DFT results

[r2SCAN+rVV10+SOC] tetragonal InGaP2 (P-4m2, No. 115), on the lattice of InGaAs2 (remark: without LO-TO splitting): maximum zone-center phonon frequency (no LO-TO splitting) = 306 1/cm; vs expt.: unstrained InGaP2 (alloy, F-43m): highest zone-centre phonon 372 cm⁻¹ (infrared transmission)
[GFN1-xTB (tight binding)] Ga4P2AsSb (Cm) (remark: without LO-TO splitting): maximum zone-center phonon frequency (no LO-TO splitting) = 317 1/cm